First-principles data

| crystal | symmetry | case | functional | remark | calculated Eg (direct) [eV] | observed |
|---|---|---|---|---|---|---|
| RbO | Immm | - | LDA | - | 1.849 | - |
| HfGeO4 | P4/nbm | - | GW (G0W0 from PBEsol) | - | 6.006 | - |
| AsGa6P5 | #115 | uniaxial strain ε = -1% along [100] | GLLB-SC | - | 2.323 | - |
| Cd2GaTaP4 | Pmm2 | on the lattice of Cd2GaTaAs4 | PBE0 | - | 1.704 | - |
| Y3TaO7 | C2221 | - | PBE | - | 3.862 | - |
| KLiHI | P4mm | -1.5% biaxial strain in the (100) plane | GW (G0W0 from PBE) | - | 5.746 | - |
| Cd10SSe9 | Cm | +4.5% shear strain between [010] and [100] | optB88-vdW | - | 0.456 | - |
| K2O3Pb | #63 | - | PBEsol | - | 1.162 | - |
| δ-GaSe | #186 | biaxially strained by +2.4% in the (0001) plane | HSE06@PBE | - | 0.949 | GaSe (P63mc): band gap = 3.5 eV (film, 1 layer, 77 K, scanning tunnelling spectroscopy) |
| RbKO | P4/nmm | - | PBEsol+D3(BJ) | - | 1.532 | - |
| Al2BiLaO6 | #155 | strained +1.12% in shear between [1-100] and [0001] | HSE06 | doubtful: the cells may differ in a second way, such as a distortion that only some of them made, so their differences needn't come from the stated change | 4.196 | - |
| Sn3PtSe8 | C2/m | -1% biaxial strain in the (001) plane | HSE06@PBE | - | 1.331 | - |
| ordered Cd0.5Zn0.5S0.5Se0.5 | #156 | - | HSE06 | - | 1.716 | Cd0.5Zn0.5S0.5Se0.5 (wurtzite, P63mc): band gap = 2.45 eV (film, 300 K, optical transmission) |
| cubic SrTiO3 | Pm-3m | -2.4% uniaxial strain along [110] | GW (G0W0 from LDA) | - | 3.619 | unstrained SrTiO3 (perovskite, Pm-3m): smallest direct gap = 3.75 eV (ellipsometry) |
| Sr2WTeO8 | I-4 | - | LAK | - | 3.876 | - |
| HfGeSi2O8 | Imm2 | +2% biaxial strain in the (001) plane, other dimensions held | HSE06@PBE | - | 4.268 | - |